formula; space group; system; functional; average volume per atom [Å3/atom]; lab value
NaOH; P2_1/m; -; PBE+D3(BJ); 9.9; volume = 10.98 Å³/atom (diffraction)
SrLaFeTiO6; F-43m; +0.75% uniaxial strain along [111]; CHGNet 0.3.0 (machine-learned potential); 12.4; -